Simulation summary

[evGW0@r²SCAN] B-V2O5 (C2/c): theoretical band gap = 2.73 eV; vs measured: V2O5 (orthorhombic alpha-V2O5, Pmmn): optical gap = 2.47 eV (powder, UV-Vis absorption)